Q: What does DFT (PBEsol) give for Os$_6$Ti$_2$TaMg$_3$ (No. 65)?
A: The E$_{form}$ is -0.1 eV per atom.

Task: estimate the optB88-vdW result for Cs$_2$PoAt$_6$ (No. 225) (remark: doubtful).
Answer: hole conductivity effective mass (directional harmonic mean) 0.763 m0

Q: What does HISS give for a substitutional Cl impurity at the O site (ClO) (next to 2 Ti) in Ti$_2$NbSr$_3$O$_9$ (No. 164) (1/27 substitution)?
A: The N(E) within ~0.4 eV of E$_F$ is 0.186 states/eV per atom.

Q: What does DFT (PBEsol) give for a substitutional Pb impurity at the Ag site (PbAg) (11-fold site) in Cu$_2$Ag$_3$La$_2$ (No. 12) (1/12 substitution)?
A: The substitution energy is -0.1 eV.

Q: What does DFT (PBEsol) give for LiF$_2$H (No. 166)?
A: The theoretical bandgap is 8.2 eV.

Task: estimate the rVV10 result for a neutral Ti monovacancy (VTi) in TiClI$_2$ (No. 63) (32-atom supercell) (remark: doubtful: the moment doesn't fit the electron count, so bands are partly filled on this k-mesh).
Answer: N(E) within ~0.4 eV of E$_F$ 0.702 states/eV per atom, spin polarisation in the vicinity of the Fermi level 9.38 %, total magnetic moment per cell 0.548 μB and highest spin magnetic moment among all atomic sites 0.356 μB

Task: estimate the DFT (PBEsol) result for Ni$_2$Cu$_2$Pd$_4$Mn (No. 44).
Answer: V/N 13 Å³ per atom

Task: estimate the HISS result for FeMn$_4$Ta$_5$ (110) (No. 123) (d$_{slab}$ = 8.6 Å).
Answer: E$_{vac}$ − E$_F$ 4.8 eV

Task: estimate the r2SCAN meta-GGA result for Sn$_4$S$_3$Se$_3$Te$_2$ (No. 6).
Answer: N(E) within ~0.4 eV of E$_F$ 0.182 states/eV per atom

Q: What does HSE06 hybrid DFT give for ZnHgCdSe$_3$ (No. 8)?
A: The a is 14.07 angstrom, the b is 4.235 angstrom, the unit-cell parameter c is 6.022 angstrom, the theoretical density is 6.297 g/cm³, the average nearest-neighbor distance ⟨d$_{NN}$⟩ is 2.536 angstrom and the β (conventional cell) is 115.3 deg.

Task: estimate the HISS result for the (11-20) surface of RhAl3 (P63/mmc) (10.6 Å film).
Answer: N(E) within ~0.2 eV of E$_F$ 0.202 states/eV per atom

Q: What does r2SCAN meta-GGA give for MoMn2Si (C2/m)?
A: The V/N is 12 Å³ per atom.

Q: What does DFT (PBEsol) give for a substitutional Ag impurity at the Cd site (AgCd) (site 1 of 2) in ZnCdMg$_2$O$_4$ (No. 6) (1/4 substitution)?
A: The substitution energy is 2.8 eV.

Q: What does B1WC give for LaMgNS (No. 26)?
A: The theoretical bandgap is 0.9 eV.

Task: estimate the CHGNet 0.3.0 (machine-learned potential) result for alpha-rhombohedral B.
Answer: V/N 7 Å³ per atom
Experimentally, it has a volume of 7.32 Å³/atom (diffraction).

Task: estimate the r2SCAN meta-GGA result for the (10$\bar{1}$0) surface plane of kotulskite (PdTe) (No. 194) (d$_{slab}$ = 14.4 Å).
Answer: average nearest-neighbor distance ⟨d$_{NN}$⟩ 2.766 angstrom, vertical distance between the film's topmost and bottommost nuclei 13.05 angstrom and minimum distance between any two atoms 2.741 angstrom

Q: What does HSE12s+SOC give for a substitutional S impurity at the Se site (SSe) (next to 1 Hf and 2 Sn) in Sn$_2$ZrHf$_2$Se$_{10}$ (No. 2) (1/20 substitution)?
A: The theoretical maximum gap around the Fermi energy is 0.390 eV and the theoretical E$_{LUMO}$ − E$_{HOMO}$ is 0.390 eV.

Task: estimate the PET-OMat-S+D3(BJ) (machine-learned potential) result for Sb substituting for Se (site 4 of 7) in HfSn3SSe7 (P3m1) (1 in 21).
Answer: substitution energy 1.5 eV

Task: estimate the r2SCAN meta-GGA result for the neutral Co self-interstitial ($\mathrm{Co_{i}}$) in CoMg (No. 227) (Mg-rich case, periodic cell with 24 atoms).
Answer: ΔE$_f$ 1.8 eV

Task: estimate the HSE12+SOC result for Sc$_3$GeN (101) (No. 127) (d$_{slab}$ = 3.5 Å) (remark: doubtful: this k-mesh is coarse for a metal).
Answer: ionization potential (IP) 3.0 eV

Q: What does r2SCAN meta-GGA give for a sheet of GeBi$_2$Se$_4$ (No. 166) (layer count 2)?
A: The theoretical bandgap is 0.8 eV.

Q: What does DFT (PBEsol) give for Al$_4$CuRu$_4$Nb (010) (No. 38) (d$_{slab}$ = 8.4 Å)?
A: The surface energy is 2.3 J m⁻².

Task: estimate the EAM (force field) result for Ni$_2$Pt$_3$Co$_3$ (No. 71).
Answer: isotropic shear modulus μ (Hill approximation) 59.16 GPa, modulus of elasticity (Hill average) 162.2 GPa, Poisson's ratio (Voigt–Reuss–Hill average) 0.371, longitudinal sound speed in the polycrystalline material 4.397 km s⁻¹, shear sound speed (polycrystalline) 1.990 km s⁻¹ and Debye temperature from elastic constants 290.1 K

Task: estimate the HSE06 hybrid DFT result for ZnHgSSe (No. 160).
Answer: theoretical direct gap E$_g$,dir 0.749 eV